First-principles data

With PET-OMat-S+D3(BJ) (machine-learned potential), we obtain for lithium arsenide (Li$_3$As) [No. 225] a directionally averaged lattice thermal conductivity κ$_L$ at 300 K of 4.324 W/(m K) and a mean phonon thermal conductivity κ$_{ph}$ at 300 K, excluding phonon-isotope scattering of 4.372 W/(m K).
When BaO (Fm-3m) is measured, the thermal conductivity is 3 W/(m K) (ceramic, 298 K) and the thermal conductivity is 2.3 W/(m K) (300 K). Calculations on barium oxide (BaO) [No. 194] with DFT-r2SCAN (remark: doubtful: two programs disagree under PBEsol) yield a directionally averaged lattice thermal conductivity κ$_L$ at 300 K of 6.807 W/(m K), a phonon thermal conductivity κ$_{ph}$ in the plane normal to c at 300 K of 5.809 W/(m K), a κ$_L$ along the c axis at 300 K of 8.804 W/(m K) and a mean phonon thermal conductivity κ$_{ph}$ at 300 K, excluding phonon-isotope scattering of 6.825 W/(m K).
Calculations on 2H-YCuO2 [P63/mmc] with PET-OMat-S (machine-learned potential) yield a directionally averaged lattice thermal conductivity κ$_L$ at 300 K of 16.92 W/(m K), a phonon thermal conductivity κ$_{ph}$ in the plane normal to c at 300 K of 14.56 W/(m K), a κ$_L$ along the c axis at 300 K of 21.64 W/(m K) and a mean phonon thermal conductivity κ$_{ph}$ at 300 K, excluding phonon-isotope scattering of 17.03 W/(m K).
With DFT-PBEsol, we obtain for silicon diselenide (SiSe$_2$) [No. 122] a directionally averaged lattice thermal conductivity κ$_L$ at 300 K of 4.498 W/(m K), a phonon thermal conductivity κ$_{ph}$ in the plane normal to c at 300 K of 4.177 W/(m K), a κ$_L$ along the c axis at 300 K of 5.140 W/(m K) and a mean phonon thermal conductivity κ$_{ph}$ at 300 K, excluding phonon-isotope scattering of 4.674 W/(m K).
Calculations on the barium phosphide BaP [No. 187] with PET-OMat-S (machine-learned potential) yield a directionally averaged lattice thermal conductivity κ$_L$ at 300 K of 2.172 W/(m K), a phonon thermal conductivity κ$_{ph}$ in the plane normal to c at 300 K of 2.320 W/(m K), a κ$_L$ along the c axis at 300 K of 1.876 W/(m K) and a mean phonon thermal conductivity κ$_{ph}$ at 300 K, excluding phonon-isotope scattering of 2.179 W/(m K).
Calculations on Sr$_2$MgB$_2$O$_6$ [No. 12] with PET-OMat-S (machine-learned potential) yield a directionally averaged lattice thermal conductivity κ$_L$ at 300 K of 2.233 W/(m K) and a mean phonon thermal conductivity κ$_{ph}$ at 300 K, excluding phonon-isotope scattering of 2.273 W/(m K).
Calculations on the mercury magnesium sulfide Hg$_3$MgS$_4$ [No. 215] with DFT-r2SCAN (remark: doubtful: two programs disagree under PBEsol) yield a directionally averaged lattice thermal conductivity κ$_L$ at 300 K of 0.700 W/(m K) and a mean phonon thermal conductivity κ$_{ph}$ at 300 K, excluding phonon-isotope scattering of 0.699 W/(m K).
Calculations on the aluminum gallium antimonide AlGaSb$_2$ [No. 160] (m/n superlattice, m = 1, n = 1) with DFT-r2SCAN yield a directionally averaged lattice thermal conductivity κ$_L$ at 300 K of 39.89 W/(m K), a phonon thermal conductivity κ$_{ph}$ in the plane normal to c at 300 K of 40.20 W/(m K), a κ$_L$ along the c axis at 300 K of 39.28 W/(m K) and a mean phonon thermal conductivity κ$_{ph}$ at 300 K, excluding phonon-isotope scattering of 40.77 W/(m K).
With PET-MAD-S 1.6 (machine-learned potential), we obtain for Mg$_4$SeTe$_3$ [No. 115] a directionally averaged lattice thermal conductivity κ$_L$ at 300 K of 11.54 W/(m K), a phonon thermal conductivity κ$_{ph}$ in the plane normal to c at 300 K of 12.21 W/(m K), a κ$_L$ along the c axis at 300 K of 10.22 W/(m K) and a mean phonon thermal conductivity κ$_{ph}$ at 300 K, excluding phonon-isotope scattering of 12.19 W/(m K).
Calculations on SrCu2O2 [I41/amd] with DFT-r2SCAN yield a directionally averaged lattice thermal conductivity κ$_L$ at 300 K of 2.877 W/(m K), a phonon thermal conductivity κ$_{ph}$ in the plane normal to c at 300 K of 2.710 W/(m K), a κ$_L$ along the c axis at 300 K of 3.212 W/(m K) and a mean phonon thermal conductivity κ$_{ph}$ at 300 K, excluding phonon-isotope scattering of 2.893 W/(m K).
Calculations on Be8Se7O [P3m1] with DFT-r2SCAN yield a directionally averaged lattice thermal conductivity κ$_L$ at 300 K of 17.01 W/(m K), a phonon thermal conductivity κ$_{ph}$ in the plane normal to c at 300 K of 16.14 W/(m K), a κ$_L$ along the c axis at 300 K of 18.76 W/(m K) and a mean phonon thermal conductivity κ$_{ph}$ at 300 K, excluding phonon-isotope scattering of 18.45 W/(m K).
As measured, Si3N4 (phase not stated) has a thermal conductivity of 30 W/(m K) (dense ceramic). Calculations on γ-silicon nitride with PET-OMat-S (machine-learned potential) yield a directionally averaged lattice thermal conductivity κ$_L$ at 300 K of 95.02 W/(m K) and a mean phonon thermal conductivity κ$_{ph}$ at 300 K, excluding phonon-isotope scattering of 97.91 W/(m K).